Calculated properties

At the PBEsol level, MnFeCoNi (Pmm2, #25) shows a D(E) averaged from about 0.2 eV below to about 0.2 eV above EF of 1.214 states/eV per atom, a mean magnitude of the group velocity on the Fermi surface of 2.255 10⁵ m/s, a spin polarization ratio near the Fermi energy of 31.00 % and a maximum atom-resolved spin moment of 2.126 Bohr magnetons.

According to PBE, TlBiS2(11-20) (R-3m, #166) (4.2 Å thick) has a calculated band gap Eg of 1.97 eV. Experiment gives bulk TlBiS2 (R-3m) a band gap of 0.4 eV.

According to PET-OMat-S (machine-learned potential), ScAl3N4 (Cm, #8) has a mean atomic volume of 11.6 Å³ per atom.

At the r2SCAN level, Si4Sn3Ge (P-43m, #215) shows a shear sound speed (polycrystalline) of 3.242 km/s and a θD^el of 362.2 K.

At the WC level, wurtzite ZnTe (P63mc, #186) shows a calculated band gap Eg of 0.99 eV. Experiment gives ZnTe (P63mc) a band gap of 2.3 eV (nanostructure, micro-photoluminescence of single nanowires at room temperature).

At the PBEsol level, LaMnFeIr2As12 (P-1, #2) (remark: doubtful) shows an electron effective mass of 0.40 m_0.

At the PBEsol level, Ta2Nb2C3 (R3m, #160) shows a B0 of 284 GPa.

At the PBEsol level, Zr_Hf in HfTi2O6 (C2, #5) (substitution level 1/4) shows a calculated widest gap in the density of states around EF of 3.778 eV and a calculated energy separation between the highest filled and lowest empty states of 3.778 eV.

At the PET-OMat-S (machine-learned potential) level, Ta3Mo2WN6 (P3) shows a mean atomic volume of 11.2 Å³ per atom.

At the PBEsol+D3 level, ZnS (Cm, #8) shows a calculated widest gap in the density of states around EF of 2.486 eV and a calculated energy separation between the highest filled and lowest empty states of 2.486 eV. When ZnS (β (cubic)) is measured, the band gap is 3.6 eV (direct).

At the PET-OMat-S (machine-learned potential) level, the (11-20) surface of MoSiC2 (P63mc) (6.2 Å film) shows a surface formation energy of 1.89 J/m^2.

According to PBE, the (0 0 1) surface of clausthalite (PbSe) (12.4 Å thick) has an average nearest-neighbor distance ⟨dNN⟩ of 2.883 Å, a slab thickness between the outermost nuclei of 9.233 Å and a smallest interatomic separation of 2.870 Å.